How well do first-principles methods describe PbMn(SO4)2 (P43212)?

Volume: calculated: r2SCAN+U 13.21 Å³/atom | lab: 13.06 Å³/atom (diffraction)